Simulation summary

| Formula | Space group | System | Theory | Remark | Result | experimental value |
|---|---|---|---|---|---|---|
| CoRh3As4S4 | R3 | - | PBEsol+DMFT | - | largest local d moment surviving at long times in the paramagnet 0.031 Bohr magnetons; largest instantaneous d-shell moment m_inst 1.322 Bohr magnetons | - |
| SrAg2GeS4 | Pmn21 | - | DFT-HSE06 | - | calculated band gap Eg 2.48 eV | SrAg2GeS4 (tetragonal Ag2BaGeS4 type, I-42m): band gap = 1.73 eV (powder, diffuse reflectance) |
| SrHg5Bi4 | P-3m1 | - | DFT-r2SCAN | - | volume per atom 31.8 Å^3/atom | - |
| Fe5CoGa2 | Pbam | -1.5% axial strain in the [100] direction | GAM | - | net magnetic moment μ 1.77 Bohr magnetons per atom | - |
| PbFeC2O6 | R-3m | - | optB88-vdW | doubtful: it includes the strain energy of another functional's geometry | E_f -1.41 eV per atom | - |
| HfMn3Ga8 | P3m1 | at 1.5 GPa | DFT-PBEsol | - | R at 589 nm 59.02 %; refractive index at a wavelength of 589 nm 3.348; extinction coefficient at 589 nm 3.711; refractive index at a wavelength of 193 nm 0.802; extinction coefficient at 193 nm 2.746 | - |
| MoSi2-type Ti2Pd | I4/mmm | +1.5% shear strain between [100] and [001] | DFT-r2SCAN | - | DOS near EF (about ±0.2 eV) 0.590 states/eV per atom; average band velocity magnitude at EF 4.499 10⁵ m/s; strain energy 1.029 meV per atom; shear stress component 1.339 GPa | - |
| BaHfAs2O8 | P-3m1 | - | SCAN | - | E_f -2.45 eV per atom | - |
| C4H16Cl6N2Pt | Immm | - | rVV10 | doubtful | conduction-band effective mass 1.52 mₑ | - |
| Pb2CdZnSe4 | Pm | at 2 GPa | DFT-PBEsol | - | volume per atom 28.5 Å^3/atom | - |
| ZnAl2B6 | P6/mmm | - | PET-OMAD-S (machine-learned potential) | - | lowest zone-center optical phonon frequency (negative if imaginary) 151.7 cm⁻¹ | - |
| Cs2PbF2Br4 | I4/mmm | with the lattice vectors of Cs2PbF2Cl4 | SCAN | doubtful | direction-averaged hole mass mh (harmonic mean) 0.932 mₑ | - |
| Ag4ScGaB2S8 | C2 | - | DFT-PBEsol | doubtful | conduction-band effective mass 0.24 mₑ | - |
| TiZn2Al5 | C2/m | ε_biax = -1% in the (010) plane | DFT-PBEsol | - | calculated band gap Eg 0.00 eV | - |
| Ni5Cu | P4/mmm | - | SCAN | - | calculated band gap Eg 0.00 eV | - |
| Cd2SnSiP4 | I-4 | - | DFT-r2SCAN | - | calculated lowest direct band-gap energy E_dir 1.591 eV | - |